Relaxed structures from a DFT study of Ni on Si's site in ZrSiO4 (I41/amd)

They can include metastable forms and reference structures, such as a clean host or a free molecule. Learned potentials proposed many of the starting structures, and made any amorphous part.

A periodic cell (NiO64Si15Zr16, charge +1, atomic moments summing to 2.8 μB), relaxed in r2SCAN with forces of up to 0.20 eV/Å left:
96
Lattice="6.6226 -6.6226 5.988 6.6226 6.6226 5.988 -6.6226 -6.6226 5.988" pbc="T T T"
O 1.201 -1.606 2.647
O -1.224 -1.646 2.675
Si -0.001 -1.643 3.744
Zr 3.371 1.67 3.754
O 3.302 -2.861 4.157
O 3.305 -0.424 4.175
O 0.008 -2.872 4.805
O 0.042 -0.429 4.826
Zr -0.001 -4.968 5.236
Si 3.317 -1.651 5.241
O -4.538 -5.009 5.655
O -2.095 -4.975 5.676
O 2.096 -4.959 5.674
O 4.538 -4.926 5.653
O 2.104 1.649 5.676
O 4.545 1.658 5.669
O 2.105 -1.667 6.322
O 4.546 -1.663 6.305
Si -3.325 -4.967 6.737
Si 3.326 -4.968 6.735
Zr 0.007 -1.663 6.732
Zr 6.638 -1.597 6.727
Si 3.326 1.652 6.745
Zr 6.611 4.906 6.728
O 6.425 -6.188 7.036
O 6.82 -3.746 7.036
O -0.001 -6.186 7.153
O 0.003 -3.748 7.153
O 6.627 0.445 7.167
O 6.619 2.865 7.168
O -3.361 -6.168 7.835
O 3.32 -6.191 7.805
O 3.361 -3.768 7.834
O -3.321 -3.744 7.805
O 3.333 0.428 7.811
O 3.321 2.87 7.816
Zr -3.316 -8.277 8.229
Zr 3.305 -8.287 8.236
Si 0 -4.967 8.219
Ni 6.623 -4.967 8.234
Zr 3.316 -1.66 8.234
Si 6.623 1.655 8.251
O 5.423 -1.706 8.634
O -1.226 -8.256 8.657
O 1.215 -8.268 8.651
O -1.216 -1.666 8.652
O 1.227 -1.678 8.656
O 7.847 -1.666 8.663
O -1.21 -4.964 9.301
O 1.211 -4.972 9.3
O 5.402 1.652 9.314
O 7.843 1.657 9.314
O 5.403 -5.167 9.431
O 7.844 -4.771 9.432
Si -0.003 -8.264 9.723
Zr 3.253 -4.98 9.744
Si 0.004 -1.67 9.722
Si 6.623 -1.67 9.733
Zr 3.321 1.647 9.737
Zr 9.925 1.663 9.732
O 3.323 -0.45 10.146
O 3.303 -9.507 10.163
O 3.298 -7.062 10.154
O 3.319 -2.889 10.163
O 9.948 -2.871 10.153
O 9.942 -0.429 10.164
O -0.006 -9.486 10.79
O 0.003 -7.045 10.798
O -0.004 -2.889 10.798
O 6.581 -2.884 10.813
O 0.006 -0.45 10.791
O 6.616 -0.44 10.793
Zr 0.002 -11.59 11.158
Si 3.314 -8.281 11.227
Zr 0.001 -4.966 11.228
Si 3.307 -1.661 11.228
Si 9.932 -1.654 11.228
Zr 6.621 -4.968 11.3
O 2.078 -4.97 11.658
O 4.519 -4.961 11.665
O 2.095 -8.266 12.301
O 4.539 -8.272 12.292
O 8.707 -1.664 12.293
O 11.15 -1.67 12.302
O 2.077 -1.649 12.291
O 4.519 -1.645 12.31
Si 3.298 -4.964 12.733
Zr 6.613 -1.648 12.718
O 6.627 -6.191 13.161
O 6.62 -3.743 13.162
O 3.302 -6.183 13.803
O 3.29 -3.74 13.799
Zr 3.319 -8.269 14.22
Si 6.623 -4.968 14.222
O 5.399 -4.963 15.284
O 7.847 -4.971 15.283

A periodic cell (NiO64Si15Zr16, charge +1, atomic moments summing to 4.6 μB), relaxed in r2SCAN with forces of up to 0.17 eV/Å left:
96
Lattice="6.6226 -6.6226 5.988 6.6226 6.6226 5.988 -6.6226 -6.6226 5.988" pbc="T T T"
O -1.217 -1.64 2.662
O 1.217 -1.639 2.661
Si 0 -1.645 3.737
Zr 3.385 1.655 3.768
O 3.314 -2.875 4.17
O 3.317 -0.435 4.171
O 0.001 -2.866 4.809
O 0.001 -0.417 4.803
Zr 0 -4.967 5.24
Si 3.312 -1.656 5.241
O -4.552 -4.969 5.677
O -2.101 -4.968 5.671
O 2.102 -4.967 5.671
O 4.552 -4.967 5.676
O 2.1 1.655 5.69
O 4.545 1.656 5.678
O 2.091 -1.655 6.309
O 4.535 -1.651 6.309
Si -3.322 -4.968 6.743
Si 3.323 -4.967 6.742
Zr 0 -1.662 6.734
Zr 6.623 -1.584 6.71
Zr 6.624 4.894 6.712
Si 3.323 1.655 6.752
O 6.623 -6.256 7.066
O 6.623 -3.679 7.066
O 0.002 -6.186 7.15
O 0 -3.748 7.15
O 6.622 0.45 7.168
O 6.624 2.861 7.168
O -3.328 -6.184 7.819
O 3.328 -6.185 7.817
O -3.328 -3.75 7.818
O 3.329 -3.752 7.819
O 3.327 0.433 7.818
O 3.326 2.876 7.819
Zr -3.31 -8.281 8.231
Zr 3.31 -8.281 8.235
Si 0 -4.967 8.217
Ni 6.624 -4.967 8.234
Zr 3.31 -1.655 8.232
Si 6.623 1.655 8.252
O 1.222 -8.263 8.649
O -1.221 -1.671 8.649
O 1.222 -1.671 8.65
O 5.407 -1.672 8.649
O -1.221 -8.263 8.65
O 7.84 -1.672 8.65
O -1.207 -4.968 9.299
O 1.208 -4.967 9.299
O 5.403 1.655 9.318
O 7.842 1.654 9.318
O 5.335 -4.969 9.401
O 7.912 -4.97 9.403
Si 0.001 -8.267 9.716
Si 0 -1.668 9.715
Si 6.623 -1.668 9.725
Zr 3.317 1.655 9.735
Zr 9.928 1.655 9.734
Zr 3.24 -4.968 9.757
O 3.308 -9.5 10.159
O 3.305 -7.056 10.159
O 3.307 -2.878 10.158
O 9.94 -2.878 10.158
O 3.31 -0.436 10.158
O 9.937 -0.435 10.159
O 0.001 -9.491 10.777
O 0.001 -7.044 10.79
O -0.001 -2.889 10.79
O 6.622 -2.897 10.791
O 0 -0.445 10.778
O 6.623 -0.447 10.797
Zr 0.001 -11.59 11.166
Si 3.311 -8.278 11.228
Zr 0 -4.966 11.225
Si 3.312 -1.657 11.228
Si 9.935 -1.657 11.228
Zr 6.622 -4.969 11.291
O 2.078 -4.968 11.666
O 4.524 -4.968 11.678
O 2.089 -8.272 12.297
O 4.533 -8.276 12.296
O 2.089 -1.662 12.296
O 4.532 -1.658 12.297
O 8.714 -1.66 12.297
O 11.156 -1.663 12.298
Si 3.3 -4.967 12.74
Zr 6.622 -1.649 12.721
O 6.624 -6.19 13.156
O 6.624 -3.743 13.156
O 3.296 -6.189 13.806
O 3.296 -3.746 13.807
Zr 3.315 -8.276 14.221
Si 6.623 -4.967 14.222
O 5.4 -4.967 15.288
O 7.846 -4.968 15.288

A periodic cell (NiO64Si15Zr16, charge -3, atomic moments summing to 1 μB), relaxed in r2SCAN with forces of up to 0.17 eV/Å left:
96
Lattice="6.6226 -6.6226 5.988 6.6226 6.6226 5.988 -6.6226 -6.6226 5.988" pbc="T T T"
O -1.239 -1.633 2.709
O 1.221 -1.616 2.679
Si 0.002 -1.64 3.743
Zr 3.219 1.666 3.796
O 3.306 -2.864 4.174
O 3.317 -0.438 4.185
O 0.007 -2.883 4.799
O 0.047 -0.474 4.865
Zr 0.006 -4.966 5.245
Si 3.314 -1.653 5.247
O -4.475 -5.032 5.623
O -2.072 -4.964 5.696
O 2.092 -4.953 5.695
O 4.51 -4.916 5.657
O 4.548 1.662 5.705
O 2.099 1.647 5.794
O 2.105 -1.668 6.323
O 4.526 -1.654 6.314
Zr 6.638 -1.68 6.674
Zr 0.012 -1.648 6.732
Zr 6.617 5.094 6.704
Si -3.316 -4.965 6.751
Si 3.326 -4.964 6.761
Si 3.348 1.657 6.788
O 6.909 -3.603 6.872
O 6.533 -6.237 6.965
O 0.005 -6.173 7.152
O 0.004 -3.744 7.156
O 6.636 0.452 7.179
O 6.615 2.898 7.182
O -3.332 -6.18 7.818
O 3.306 -6.203 7.795
O -3.331 -3.721 7.784
O 3.349 -3.747 7.829
O 3.361 0.427 7.847
O 3.351 2.884 7.852
Zr 3.32 -8.264 8.241
Zr -3.332 -8.248 8.243
Si -0.007 -4.959 8.245
Zr 3.333 -1.669 8.244
Si 6.627 1.676 8.235
Ni 6.481 -4.694 8.273
O -1.239 -8.197 8.618
O 1.219 -8.234 8.628
O -1.219 -1.683 8.632
O 1.235 -1.702 8.634
O 5.403 -1.669 8.656
O 7.867 -1.645 8.684
O 1.215 -4.962 9.302
O -1.229 -4.95 9.298
O 5.412 1.66 9.325
O 7.84 1.667 9.328
O 7.921 -4.906 9.523
O 5.274 -5.175 9.576
Si -0.015 -8.221 9.681
Si 0.008 -1.684 9.695
Si 6.626 -1.67 9.717
Zr 3.314 1.65 9.747
Zr 3.352 -4.978 9.807
Zr 9.944 1.669 9.76
O 3.302 -9.508 10.187
O 3.269 -7.082 10.154
O 3.312 -2.865 10.172
O 9.956 -2.849 10.157
O 3.33 -0.442 10.155
O 9.948 -0.417 10.185
O -0.057 -9.468 10.671
O 0.028 -0.436 10.69
O 0.004 -7.024 10.774
O -0.001 -2.882 10.779
O 6.589 -2.841 10.838
O 6.621 -0.431 10.785
Si 3.319 -8.274 11.235
Zr 6.619 -4.972 11.172
Zr -0.012 -4.94 11.239
Si 3.313 -1.649 11.234
Si 9.935 -1.648 11.236
Zr 0.018 -11.581 11.296
O 2.068 -4.962 11.697
O 4.514 -4.937 11.798
O 4.548 -8.266 12.289
O 2.124 -8.204 12.31
O 8.707 -1.661 12.291
O 11.137 -1.67 12.312
O 2.102 -1.644 12.301
O 4.525 -1.64 12.305
Zr 6.618 -1.653 12.715
Si 3.266 -4.951 12.787
O 6.627 -6.2 13.183
O 6.618 -3.718 13.183
O 3.251 -3.722 13.844
O 3.27 -6.177 13.85
Zr 3.302 -8.279 14.229
Si 6.622 -4.957 14.229
O 5.382 -4.963 15.276
O 7.864 -4.954 15.277

A periodic cell (NiO64Si15Zr16, charge -3, atomic moments summing to 1 μB), relaxed in r2SCAN with forces of up to 0.19 eV/Å left:
96
Lattice="6.6226 -6.6226 5.988 6.6226 6.6226 5.988 -6.6226 -6.6226 5.988" pbc="T T T"
O -1.246 -1.653 2.709
O 1.216 -1.633 2.685
Si -0.006 -1.661 3.745
Zr 3.21 1.644 3.795
O 3.299 -2.884 4.175
O 3.319 -0.458 4.188
O 0.004 -2.905 4.799
O 0.022 -0.497 4.869
Zr 0.003 -4.991 5.243
Si 3.308 -1.673 5.247
O -4.476 -5.055 5.62
O -2.076 -4.976 5.694
O 2.088 -4.971 5.696
O 4.51 -4.936 5.664
O 4.538 1.646 5.704
O 2.09 1.644 5.786
O 2.096 -1.684 6.322
O 4.52 -1.677 6.315
Zr 0.002 -1.669 6.734
Zr 6.628 -1.688 6.67
Zr 6.61 5.094 6.709
Si -3.319 -4.985 6.75
Si 3.322 -4.982 6.763
Si 3.336 1.644 6.785
O 6.921 -3.612 6.856
O 6.563 -6.243 6.976
O -0.003 -6.191 7.152
O -0.002 -3.763 7.156
O 6.627 0.439 7.176
O 6.614 2.884 7.185
O -3.322 -6.202 7.816
O 3.299 -6.221 7.797
O 3.347 -3.766 7.832
O -3.35 -3.745 7.787
O 3.345 0.412 7.841
O 3.344 2.868 7.852
Zr -3.338 -8.27 8.243
Zr 3.314 -8.28 8.24
Si -0.014 -4.977 8.244
Zr 3.323 -1.685 8.244
Si 6.623 1.66 8.235
Ni 6.478 -4.557 8.325
O -1.244 -8.217 8.617
O 1.212 -8.246 8.63
O -1.23 -1.705 8.634
O 1.224 -1.715 8.637
O 5.387 -1.662 8.66
O 7.858 -1.648 8.68
O -1.237 -4.968 9.298
O 1.206 -4.978 9.303
O 5.407 1.641 9.324
O 7.836 1.644 9.327
O 7.91 -5 9.51
O 5.269 -5.159 9.568
Si -0.023 -8.241 9.683
Si -0.004 -1.703 9.698
Si 6.617 -1.702 9.715
Zr 3.309 1.633 9.745
Zr 3.345 -4.997 9.807
Zr 9.94 1.649 9.762
O 3.289 -9.525 10.186
O 3.272 -7.098 10.155
O 3.3 -2.883 10.173
O 9.935 -2.871 10.158
O 3.32 -0.459 10.156
O 9.944 -0.437 10.187
O -0.063 -9.488 10.67
O 0.01 -0.452 10.693
O -0.009 -7.041 10.775
O -0.008 -2.9 10.781
O 6.594 -2.862 10.848
O 6.614 -0.455 10.785
Si 3.31 -8.292 11.236
Zr -0.02 -4.953 11.243
Zr 6.61 -4.995 11.172
Si 3.304 -1.667 11.235
Si 9.928 -1.668 11.236
Zr 0.018 -11.606 11.298
O 2.062 -4.984 11.697
O 4.508 -4.965 11.796
O 4.537 -8.294 12.292
O 2.114 -8.212 12.308
O 2.094 -1.659 12.303
O 4.518 -1.663 12.303
O 8.703 -1.677 12.296
O 11.133 -1.688 12.31
Zr 6.613 -1.673 12.711
Si 3.26 -4.973 12.787
O 6.621 -6.219 13.183
O 6.611 -3.737 13.187
O 3.246 -3.743 13.843
O 3.267 -6.196 13.852
Zr 3.289 -8.297 14.231
Si 6.615 -4.977 14.231
O 5.374 -4.984 15.276
O 7.857 -4.977 15.279

A periodic cell (NiO168Si41Zr42, charge -2, atomic moments summing to 1.9 μB), relaxed in r2SCAN:
252
Lattice="-13.2452 0 5.988 -6.6226 -13.2452 0 3.3113 3.3113 14.9701" pbc="T T T"
O -4.52 -8.26 0.308
Si -3.312 -4.965 0.748
O -6.743 -10.262 0.901
O -6.648 -12.854 0.977
O -9.926 -12.816 1.818
O -3.313 -6.187 1.819
O -3.315 -3.746 1.82
Ni -6.537 -11.479 2.247
Si -6.623 -4.962 2.241
Zr -3.296 -1.64 2.246
O -7.851 -8.277 2.665
O -5.404 -8.305 2.657
O -5.398 -1.654 2.669
O -1.226 -1.643 2.674
O -12.032 -11.586 3.325
O -7.841 -4.96 3.318
O -5.404 -4.962 3.316
O -7.897 -11.63 3.521
Si -6.625 -8.287 3.726
Zr -9.934 -4.97 3.74
Zr -3.311 -4.965 3.732
Si -6.614 -1.654 3.745
Zr -9.857 -11.592 3.788
O -9.946 -9.483 4.175
O -9.932 -7.048 4.176
O -3.32 -7.049 4.172
O -9.926 -2.877 4.16
O -3.309 -2.887 4.175
O -3.333 -0.452 4.179
O -13.246 -9.489 4.819
O -6.615 -9.477 4.83
O -13.241 -7.052 4.817
O -6.618 -7.054 4.795
O -6.615 -2.877 4.812
O -6.622 -0.438 4.82
O -0.014 -0.486 4.868
Zr -13.237 -11.586 5.232
Zr -6.624 -11.611 5.227
Si -9.938 -8.27 5.244
Zr -6.624 -4.97 5.232
Si -9.928 -1.658 5.235
Si -3.318 -1.666 5.245
Zr -13.244 -4.952 5.256
O -17.754 -11.58 5.645
O -15.33 -11.581 5.681
O -11.176 -11.584 5.697
O -11.149 -4.964 5.663
O -8.712 -4.962 5.664
O -4.533 -4.967 5.66
O -2.089 -4.967 5.661
O -8.728 -11.584 5.767
O -15.332 -8.282 6.307
O -11.156 -8.268 6.321
O -8.721 -8.272 6.321
O -4.522 -8.272 6.326
O -11.141 -1.667 6.304
O -8.706 -1.657 6.304
O -4.536 -1.666 6.321
O -2.104 -1.666 6.325
Si -16.562 -11.59 6.749
Zr -13.249 -8.277 6.739
Zr -6.623 -8.291 6.725
Si -9.932 -4.959 6.736
Si -3.312 -4.965 6.727
Zr -6.629 -1.651 6.737
Zr -13.246 -1.566 6.699
Si -9.969 -11.583 6.776
O -6.63 -6.19 7.149
O -13.244 -10.365 7.168
O -6.631 -10.352 7.185
O -13.246 -6.191 7.167
O -13.245 -3.749 7.157
O -6.628 -3.748 7.154
O -6.621 0.435 7.166
O -0.004 0.421 7.189
O -16.59 -10.369 7.82
O -9.973 -10.361 7.848
O -9.935 -6.18 7.808
O -3.308 -6.182 7.801
O -9.93 -3.743 7.811
O -3.315 -3.746 7.801
O -9.933 0.428 7.809
O -3.35 0.439 7.845
Si -13.249 -11.588 8.238
Si -6.624 -11.586 8.231
Zr -16.572 -8.291 8.232
Zr -9.937 -8.271 8.24
Zr -3.309 -8.273 8.244
Si -13.246 -4.958 8.227
Si -6.63 -4.971 8.22
Zr -9.947 -1.637 8.235
Zr -3.316 -1.648 8.237
O -14.47 -8.277 8.659
O -12.028 -8.272 8.666
O -7.848 -8.272 8.661
O -5.4 -8.273 8.662
O -7.844 -1.66 8.653
O -5.407 -1.655 8.661
O -1.223 -1.659 8.662
O -12.018 -1.632 8.666
O -14.453 -11.589 9.317
O -12.025 -11.586 9.312
O -14.465 -4.971 9.304
O -12.027 -4.972 9.305
O -7.846 -4.969 9.298
O -5.407 -4.971 9.285
O -1.221 1.658 9.311
O 1.224 1.662 9.299
O -18.552 -11.719 9.569
Zr -9.941 -11.583 9.745
Si -13.252 -8.275 9.731
Si -6.625 -8.275 9.727
Zr -9.939 -4.96 9.725
Zr -3.31 -4.952 9.704
Si -6.63 -1.653 9.728
Si 0.001 -1.654 9.726
Si -13.247 -1.648 9.724
Zr -16.598 -11.596 9.8
O -3.314 -2.857 10.14
O -16.545 -9.485 10.17
O -9.93 -9.489 10.17
O -9.934 -7.052 10.158
O -3.308 -7.046 10.152
O -9.938 -2.887 10.166
O -9.888 -0.455 10.174
O -3.308 -0.426 10.165
O -13.244 -9.491 10.808
O -6.628 -9.498 10.795
O -13.251 -7.056 10.803
O -6.627 -7.051 10.794
O -13.243 -2.891 10.783
O -6.631 -2.874 10.796
O -6.622 -0.439 10.807
O -0.001 -0.434 10.797
Zr -13.248 -11.587 11.216
Si -16.554 -8.268 11.234
Si -9.932 -8.268 11.235
Si -3.309 -8.266 11.232
Zr -13.245 -4.962 11.22
Zr -6.626 -4.964 11.213
Si -9.924 -1.668 11.238
Si -3.31 -1.649 11.228
Zr -0.001 1.658 11.219
O -8.718 -4.967 11.649
O -4.534 -4.906 11.6
O -2.084 -4.899 11.595
O 2.09 1.618 11.622
O -15.305 -11.587 11.693
O -11.155 -4.97 11.652
O -4.53 1.662 11.658
O -2.093 1.659 11.657
O -17.758 -11.571 11.783
O -15.332 -8.265 12.307
O -11.155 -8.269 12.302
O -8.714 -8.268 12.307
O -4.548 -8.268 12.273
O -11.141 -1.66 12.313
O -8.707 -1.67 12.315
O -2.087 -1.651 12.294
O -4.532 -1.65 12.295
Zr -13.243 -8.276 12.727
Zr -6.618 -8.276 12.727
Si -9.935 -4.968 12.723
Si -3.306 -4.917 12.664
Zr -13.246 -1.65 12.721
Zr -6.619 -1.653 12.725
Zr 0.003 -1.655 12.722
Si -3.311 1.66 12.73
Si -9.89 1.661 12.776
O -6.631 -10.378 13.135
O -13.235 -6.187 13.146
O -6.627 -6.173 13.133
O -13.237 -3.747 13.139
O -6.639 -3.74 13.132
O -0.006 0.433 13.14
O -13.231 -10.364 13.154
O -6.609 0.436 13.153
O -3.295 -6.161 13.659
O -16.493 -10.361 13.843
O -9.933 -10.363 13.798
O -9.936 -6.187 13.796
O -9.933 -3.751 13.798
O -3.31 -3.711 13.751
O -9.878 0.434 13.839
O -3.311 0.439 13.798
Zr -9.93 -8.275 14.23
Zr -3.328 -8.271 14.234
Si -13.236 -4.964 14.212
Si -6.637 -4.956 14.209
Zr -9.93 -1.661 14.233
Zr -3.309 -1.652 14.231
Si -6.607 1.658 14.221
Si -0.007 1.653 14.215
O -14.46 -8.269 14.649
O -12.025 -8.274 14.648
O -5.451 -8.292 14.597
O -5.403 -1.653 14.643
O -1.217 -1.647 14.642
O -7.858 -8.273 14.666
O -12.02 -1.658 14.65
O -7.838 -1.663 14.651
O -14.46 -4.963 15.273
O -12.02 -4.963 15.289
O -7.855 -4.971 15.283
O -5.423 -4.92 15.273
O 1.206 1.638 15.283
O -7.82 1.658 15.298
O -5.389 1.658 15.294
O -1.228 1.66 15.284
Zr -3.319 -4.997 15.64
Si -13.242 -8.275 15.723
Si -6.616 -8.28 15.726
Zr -9.928 -4.97 15.725
Si -6.617 -1.66 15.721
Zr -9.921 1.652 15.727
Zr -3.302 1.663 15.727
O -9.941 -9.493 16.147
O -9.943 -7.057 16.147
O -9.931 -2.882 16.147
O -3.313 -2.853 16.132
O -9.933 -0.449 16.149
O -3.312 -0.42 16.15
O -16.556 -9.491 16.152
O -13.241 -9.498 16.788
O -6.598 -7.051 16.785
O -13.243 -7.049 16.785
O -13.238 -2.872 16.786
O -6.623 -2.875 16.796
O -6.613 -0.437 16.788
Si -9.932 -8.275 17.227
Zr -13.238 -4.963 17.205
Zr -6.607 -4.979 17.214
Si -9.932 -1.665 17.223
Zr -6.611 1.657 17.212
O -11.147 -4.96 17.641
O -8.71 -4.963 17.64
O -8.707 1.617 17.611
O -4.523 1.659 17.644
O -15.319 -8.272 18.265
O -11.163 -8.275 18.289
O -11.155 -1.662 18.288
O -8.71 -1.661 18.289
Zr -13.252 -8.274 18.725
Si -9.927 -4.96 18.715
Si -9.932 1.626 18.68
O -13.241 -6.173 19.121
O -13.236 -3.741 19.128
O -6.619 2.869 19.129
O -9.934 2.868 19.687
O -9.933 0.416 19.756
Si -13.237 -4.961 20.202
O -12.028 -1.659 20.632

A periodic cell (NiO168Si41Zr42, atomic moments summing to 1.9 μB), relaxed in r2SCAN:
252
Lattice="-13.2452 0 5.988 -6.6226 -13.2452 0 3.3113 3.3113 14.9701" pbc="T T T"
O -4.537 -8.282 0.322
Si -3.31 -4.967 0.748
O -6.451 -12.823 1.026
O -6.798 -10.358 1.026
O -9.898 -12.798 1.838
O -3.318 -6.188 1.821
O -3.304 -3.746 1.821
Ni -6.625 -11.591 2.245
Si -6.622 -4.957 2.246
Zr -3.305 -1.653 2.246
O -7.849 -8.28 2.676
O -5.416 -8.314 2.653
O -5.396 -1.647 2.671
O -1.206 -1.621 2.654
O -12.036 -11.586 3.319
O -7.841 -4.96 3.317
O -5.401 -4.961 3.315
O -7.856 -11.416 3.465
Si -6.625 -8.289 3.743
Zr -9.933 -4.966 3.741
Zr -3.31 -4.966 3.741
Si -6.617 -1.653 3.743
Zr -9.958 -11.577 3.756
O -9.962 -9.49 4.172
O -9.938 -7.053 4.17
O -3.323 -7.064 4.161
O -9.925 -2.876 4.16
O -3.298 -2.869 4.161
O -3.305 -0.432 4.169
O -13.25 -9.502 4.817
O -6.586 -9.486 4.84
O -13.25 -7.067 4.817
O -6.617 -7.055 4.803
O -6.616 -2.875 4.812
O -6.621 -0.435 4.816
O -0.037 -0.448 4.84
Zr -13.258 -11.592 5.244
Si -9.941 -8.271 5.243
Zr -13.244 -4.981 5.239
Zr -6.623 -4.967 5.237
Si -9.924 -1.66 5.236
Si -3.308 -1.653 5.24
Zr -6.623 -11.59 5.28
O -17.77 -11.552 5.639
O -15.34 -11.583 5.676
O -11.169 -11.586 5.671
O -8.73 -11.596 5.688
O -11.154 -4.968 5.665
O -8.714 -4.966 5.663
O -4.529 -4.963 5.658
O -2.093 -4.968 5.658
O -15.345 -8.291 6.317
O -11.158 -8.274 6.319
O -8.716 -8.282 6.309
O -4.524 -8.272 6.319
O -11.143 -1.683 6.306
O -8.706 -1.657 6.309
O -4.531 -1.655 6.308
O -2.097 -1.662 6.322
Si -16.574 -11.591 6.736
Si -9.952 -11.59 6.748
Zr -13.247 -8.285 6.739
Zr -6.619 -8.276 6.738
Si -9.933 -4.968 6.736
Si -3.311 -4.965 6.732
Zr -13.23 -1.68 6.726
Zr -6.62 -1.658 6.737
O -13.248 -10.373 7.165
O -6.624 -10.367 7.179
O -13.248 -6.197 7.162
O -6.623 -6.185 7.154
O -13.243 -3.76 7.162
O -6.622 -3.749 7.157
O -6.621 0.434 7.163
O 0 0.433 7.179
O -16.597 -10.382 7.826
O -9.948 -10.37 7.818
O -9.934 -6.188 7.808
O -3.309 -6.184 7.803
O -9.931 -3.75 7.811
O -3.313 -3.747 7.806
O -9.939 0.43 7.802
O -3.328 0.435 7.819
Si -13.24 -11.594 8.235
Zr -16.562 -8.281 8.233
Zr -9.934 -8.279 8.237
Zr -3.31 -8.277 8.23
Si -13.244 -4.978 8.235
Si -6.623 -4.968 8.23
Zr -9.931 -1.658 8.234
Zr -3.312 -1.655 8.236
Si 0.001 1.656 8.246
O -14.47 -8.286 8.66
O -12.029 -8.281 8.659
O -7.844 -8.276 8.658
O -5.402 -8.275 8.659
O -12.019 -1.654 8.664
O -7.839 -1.658 8.656
O -5.402 -1.657 8.658
O -1.22 -1.658 8.661
O -14.459 -11.594 9.307
O -12.023 -11.591 9.31
O -14.466 -4.975 9.303
O -12.025 -4.976 9.306
O -7.842 -4.969 9.303
O -5.404 -4.968 9.301
O -1.22 1.654 9.315
O 1.224 1.655 9.312
O -18.638 -11.764 9.451
Zr -16.536 -11.603 9.742
Si -13.248 -8.282 9.731
Si -6.624 -8.278 9.73
Zr -9.932 -4.969 9.73
Zr -3.312 -4.963 9.722
Si -6.621 -1.656 9.73
Si 0.002 -1.656 9.73
Si -13.242 -1.646 9.732
Zr -3.309 1.656 9.736
O -3.31 -7.055 10.145
O -16.562 -9.502 10.156
O -9.933 -9.497 10.16
O -9.935 -7.06 10.156
O -9.932 -2.882 10.157
O -3.312 -2.872 10.153
O -9.907 -0.445 10.159
O -3.31 -0.434 10.158
O -13.245 -9.501 10.805
O -6.624 -9.5 10.801
O -13.249 -7.061 10.802
O -6.625 -7.058 10.802
O -13.251 -2.88 10.791
O -6.622 -2.876 10.802
O -6.62 -0.437 10.803
O 0.001 -0.438 10.805
Si -16.558 -8.28 11.227
Si -9.934 -8.278 11.23
Si -3.313 -8.277 11.212
Zr -13.243 -4.968 11.225
Zr -6.623 -4.969 11.224
Si -9.928 -1.664 11.23
Si -3.31 -1.654 11.228
Zr -6.612 1.654 11.23
Zr 0.003 1.654 11.229
O -4.531 -4.952 11.642
O -2.091 -4.948 11.641
O 2.095 1.636 11.646
O -17.761 -11.585 11.675
O -15.322 -11.595 11.656
O -11.153 -4.969 11.651
O -8.714 -4.97 11.651
O -4.525 1.658 11.656
O -2.089 1.656 11.656
O -15.334 -8.279 12.295
O -11.154 -8.278 12.302
O -8.716 -8.278 12.305
O -4.534 -8.277 12.281
O -11.153 -1.654 12.296
O -8.712 -1.662 12.306
O -4.529 -1.651 12.301
O -2.091 -1.653 12.301
Zr -13.244 -8.278 12.725
Zr -6.626 -8.283 12.722
Si -9.934 -4.968 12.723
Si -3.311 -4.948 12.712
Zr -13.25 -1.658 12.726
Zr -6.622 -1.657 12.724
Zr 0.001 -1.657 12.724
Si -9.915 1.655 12.734
Si -3.305 1.661 12.728
O -13.237 -10.371 13.15
O -6.625 -10.377 13.141
O -13.244 -6.187 13.146
O -13.245 -3.749 13.142
O -6.628 -3.747 13.142
O -6.62 -6.187 13.153
O -6.613 0.436 13.15
O 0.003 0.433 13.154
O -16.537 -10.371 13.803
O -9.93 -10.367 13.801
O -9.934 -6.187 13.797
O -3.306 -6.17 13.772
O -9.935 -3.749 13.795
O -3.313 -3.733 13.791
O -9.917 0.434 13.805
O -3.305 0.443 13.801
Zr -9.934 -8.274 14.224
Zr -3.314 -8.278 14.18
Si -13.245 -4.967 14.217
Si -6.631 -4.962 14.218
Zr -9.933 -1.659 14.223
Zr -3.31 -1.644 14.221
Si -6.615 1.656 14.222
Si 0.006 1.656 14.222
O -14.462 -8.277 14.643
O -12.025 -8.278 14.647
O -5.415 -8.316 14.621
O -12.024 -1.658 14.646
O -7.84 -1.657 14.647
O -5.4 -1.654 14.647
O -1.219 -1.652 14.647
O -7.845 -8.284 14.658
O -14.465 -4.965 15.288
O -12.026 -4.966 15.291
O -7.849 -4.966 15.292
O -5.412 -4.94 15.289
O -7.833 1.655 15.295
O -5.396 1.656 15.295
O -1.21 1.667 15.3
O 1.227 1.659 15.293
Si -13.245 -8.278 15.718
Si -6.613 -8.277 15.718
Zr -9.936 -4.967 15.717
Zr -3.326 -4.944 15.706
Si -6.621 -1.655 15.719
Zr -9.928 1.652 15.718
Zr -3.307 1.663 15.722
O -16.555 -9.5 16.136
O -9.937 -9.495 16.147
O -9.941 -7.057 16.145
O -9.933 -2.879 16.142
O -3.312 -2.864 16.143
O -9.932 -0.442 16.144
O -3.307 -0.426 16.145
O -13.243 -9.498 16.79
O -13.245 -7.056 16.788
O -6.621 -7.053 16.785
O -13.243 -2.875 16.792
O -6.622 -2.873 16.794
O -6.62 -0.435 16.789
Si -9.944 -8.274 17.217
Zr -13.245 -4.965 17.21
Zr -6.625 -4.966 17.216
Si -9.933 -1.661 17.216
Zr -6.617 1.657 17.214
O -11.155 -4.968 17.64
O -8.718 -4.968 17.64
O -8.71 1.641 17.633
O -4.524 1.659 17.64
O -15.337 -8.277 18.269
O -11.16 -8.277 18.293
O -11.152 -1.663 18.289
O -8.714 -1.663 18.289
Zr -13.249 -8.272 18.71
Si -9.936 -4.973 18.712
Si -9.931 1.636 18.703
O -13.242 -6.18 19.127
O -13.247 -3.745 19.141
O -6.624 2.877 19.141
O -9.928 0.42 19.781
O -9.938 2.859 19.762
Si -13.25 -4.969 20.209
O -12.024 -1.66 20.635
